Calculated properties

MoAl₅ (C2/c, monoclinic), Al-site Mn (MnAl) (next to 9 Al and 3 Mo), 1 of 30 replaced | r2SCAN | density of states within about 0.4 eV of the Fermi level: 0.236 states/eV per atom | spin polarisation near the Fermi level: -11.89 % | net spin moment of the cell: 4.21 μB | largest spin moment on one atom: 3.682 μB
MnFeAs (F4̄3m, cubic) | r2SCAN (remark: doubtful) | net magnetic moment: 0.67 μB per atom
ordered Hf₀.₅Zr₀.₅SnS₄ (I4̄m2, tetragonal) | PBEsol (remark: without LO-TO splitting) | highest zone-center phonon frequency: 427 cm⁻¹
Cs₂AsPS₆ (Imm2, orthorhombic) | PET-MAD-S 1.6 (machine-learned potential) | bulk modulus: 10 GPa
Y₄TeSe₂ (R3̄m, rhombohedral), neutral Se self-interstitial (Seᵢ), supercell size: 28 atoms, reference: pure elements | r2SCAN | formation energy: -3.58 eV
RbBa₂TaO₅ (010) surface (Immm, orthorhombic), film thickness 12.9 Å | HSE06 | electron affinity: 2.55 eV
ScAgAs₂ (101) surface (P4/nmm, tetragonal), film thickness 10.7 Å | HSE06 | theoretical band gap: 0.00 eV
CrB₄ (chromium tetraboride) (Immm, orthorhombic) | PET-OMat-S (machine-learned potential) | volume: 7.4 Å³ per atom [measured: volume = 7.45 Å³/atom (diffraction)]
Au3Ag7 (P-1), In substituting for Au (next to 10 Ag and 2 Au), 1 in 9 | PET-OMat-S (machine-learned potential) | substitution energy: -0.14 eV
HfZr₄Zn₃ (P4/mmm, tetragonal), Zr-site vanadium (next to 4 Hf, 4 Zn and 4 Zr), 1 of 16 replaced | PBEsol | lattice constant a: 3.142 Å | lattice constant c: 15.11 Å | mean distance from the doped site to its 12 nearest neighbours: 2.935 Å | change in volume per atom: -1.526 %
Ni5Si (Pmmn), (010) surface, 10.9 Å film | r²SCAN+rVV10 | work function: 4.48 eV
rock-salt lead selenide (Fm3̄m, cubic) | HSE06 | bulk modulus: 51 GPa [measured: bulk modulus = 54.1 GPa (298 K)]
PtSbSe (P2₁3, cubic) | r2SCAN | lattice constant a: 6.391 Å [measured: a = 6.33 Å]
Sr₃PSb (Pmmn, orthorhombic) | PBEsol | hole mass (harmonic mean over directions): 0.692 m_e | shear modulus (Hill average): 22.40 GPa | Young's modulus (Hill average): 55.97 GPa | highest zone-centre vibration of the computed cell: 226.0 cm⁻¹ | Poisson's ratio (Hill average): 0.249 | longitudinal speed of sound in a polycrystal: 4.020 km/s
B₂PSb (R3m, rhombohedral) | EV93 | theoretical widest gap near the Fermi level: 0.537 eV | theoretical gap between filled and empty levels: 0.537 eV
AgNi₂Pd₂Sn (Imm2, orthorhombic) | r2SCAN | mean distance from Pd to its 6 nearest neighbours: 2.592 Å